DFT results

Within PET-MAD-S 1.6 (machine-learned potential), monoclinic ordered Ga₀.₄Al₀.₆ (C2/m) (-2.4% biaxial strain in the (001) plane) is found to have a volume of 16.0 Å³/atom.
tetragonal BaSrNbTiO₆ (P4mm) (-1.2% biaxial strain in the (001) plane) was studied in GGA-PBEsol, where its calculated band gap equals 0.00 eV.
rhombohedral ScInB₂O₆ (R-3) (+1.2% uniaxial strain along [1-100]) was studied in PET-MAD-S 1.6 (machine-learned potential), where its volume equals 10.3 Å³/atom.
MgLaYO4 (I4mm) was studied in LDA, where its volume equals 12.2 Å³/atom.
Within MACE-MPA-0 (machine-learned potential), hexagonal Ba₂H₃NSe₆ (P-62m) is found to have a volume of 25.2 Å³/atom.
Within rev-vdW-DF2, Sn4S2SeTe (Pm) (-0.5% biaxial strain in the (100) plane) is found to have a lattice constant a of 4.628 Å, a lattice constant b of 4.140 Å, a lattice constant c of 11.54 Å, a density of 5.597 g/cm³, a mean distance to the nearest neighbour of 2.707 Å and a shortest distance from S to its first shell of neighbours of 2.619 Å.
spinel Na₂WO₄ (+2.4% biaxial strain in the (001) plane) was studied in MACE-MPA-0 (machine-learned potential), where its energy relative to the unstrained cell equals 4.373 meV/atom and its mean in-plane stress, positive in tension equals 1.878 GPa.
Within PBE+U, cubic Gd₃Ag₂Cd₆ (Im-3m) is found to have a net magnetic moment of 2.17 μB/atom.
rhombohedral ScGa₃B₃ (R3m) was studied in GGA-PBE, where its calculated band gap equals 0.00 eV.
Within PET-OMat-S (machine-learned potential), rhodochrosite (MnCO₃) (R-3c) (remark: not the ground state) is found to have a volume of 10.8 Å³/atom. When it is measured, the volume is 10.29 Å³/atom (295 K, diffraction).
Within GGA-PBEsol, hexagonal Pd₂RuNiGe₂ (P-6m2) (at 5 GPa) is found to have a lattice constant a of 4.149 Å, a lattice constant c of 5.370 Å, a density of 10.74 g/cm³, a mean distance to the nearest neighbour of 2.470 Å, a shortest distance from Ni to its first shell of neighbours of 2.396 Å and a longest distance from Ni to its first shell of neighbours of 2.730 Å.
Within SevenNet-l3i5 (machine-learned potential), CdSrCuO3 (Imm2) is found to have a formation energy of -1.43 eV/atom.